Calculated properties

crystal & space group & case & measured & method & remark & result \\
\hline
stishovite (silica) & - & (100)-oriented surface, 6.4 Å film & bulk SiO2 (P42/mnm): optical gap 8.75 eV (single crystal, 290 K, optical absorption threshold) & GLLB-SC & - & calculated band gap 8.25 eV \\
ZrSSe & - & neutral v$_\text{Zr}$ (next to 2 S and 4 Se) in a sheet, 36-atom cell, from the pure elements & - & DFT-PBEsol & - & formation energy 6.45 eV \\
TiSn3S8 & R-3m & - & - & PET-OMat-S (machine-learned potential) & - & formation energy -0.56 eV/atom \\
tetragonal CaMnZn$_2$ & #129 & - & - & MACE-MPA-0 (machine-learned potential) & doubtful: it relaxed to a cell whose proportions differ from the given one's by over 8% & bulk modulus 38 GPa \\
Hg2In & I4/mmm & - & - & DFT-PBEsol & - & lowest optical phonon at the zone centre (negative if imaginary) 55.76 cm⁻¹ \\
orthorhombic Al$_4$PAs$_3$ & #25 & neutral v$_\text{Al}$ (next to 4 As), under -2.4% of biaxial strain in the (001) plane, 32-atom cell & - & DFT-PBEsol & - & calculated widest gap near the Fermi level 0.607 eV; calculated gap between filled and empty levels 0.000 eV \\
tetragonal RuNi$_2$Si$_3$ & #115 & - & - & DFT-PBEsol & - & volume 13.2 Å³/atom \\
triclinic In$_2$GaAlAs$_2$P$_2$ & #1 & Zn$_\text{In}$ (site 1 of 4), 1 in 8 & - & DFT-PBE & doubtful: it includes the strain energy of another functional's geometry & substitution energy 0.30 eV \\
monoclinic In$_2$Al$_2$P$_3$Bi & #6 & neutral Bi$_\text{In}$ (next to 1 Bi and 3 P), 32-atom cell & - & r2SCAN+D4 & - & calculated widest gap near the Fermi level 0.478 eV; calculated gap between filled and empty levels 0.478 eV \\
trigonal In$_2$AlP$_2$As & #156 & - & - & DFT (r2SCAN) & - & lattice constant a 4.117 Å; lattice constant c 10.12 Å \\
tetragonal TiHfCN & #99 & - & - & r2SCAN+rVV10 & - & density of states within about 0.4 eV of the Fermi level 0.255 states/eV per atom \\
AuPdSn2 & P-3m1 & - & - & DFT-PBE & - & lattice constant a 4.228 Å; lattice constant c 5.693 Å; density 10.19 g/cm³; mean distance to the nearest neighbour 2.798 Å; shortest distance between two atoms 2.782 Å \\